Calculated properties

GaS (gallium(II) sulfide) [Fmm2] by DD-r2SCANH -> calculated direct band gap 3.354 eV [experiment: GaS (P63/mmc): smallest direct gap 2.79 eV (powder, diffuse reflectance)]
H4PbNCl3 [R3] by GW (G₀W₀@PBE) -> calculated direct band gap 4.582 eV
Be2ZnHgS4 [P-42m], +1% biaxial strain in the (001) plane by HSE06 -> calculated direct band gap 2.985 eV, strain energy per atom 1.209 meV atom⁻¹, avg. in-plane stress (+ = tension) 1.053 GPa
Ti3Pt3Ge2Pb [I-4m2] by rev-vdW-DF2 -> calculated direct band gap 1.014 eV
ordered Mg0.5Hg0.5O [R-3m] by r2SCANh -> calculated direct band gap 3.531 eV
matlockite-type BaFCl, +1.2% shear strain between [001] and [110] by HSE12s -> calculated direct band gap 6.952 eV, strain energy per atom 0.215 meV atom⁻¹, shear stress τ 0.246 GPa
ordered GeS0.5Te0.5 [Cm], +1% biaxial strain in the (001) plane, other dimensions held by PBEsol -> calculated direct band gap 0.471 eV
In2GaAl3N6 [P31m] by TASK -> calculated direct band gap 2.628 eV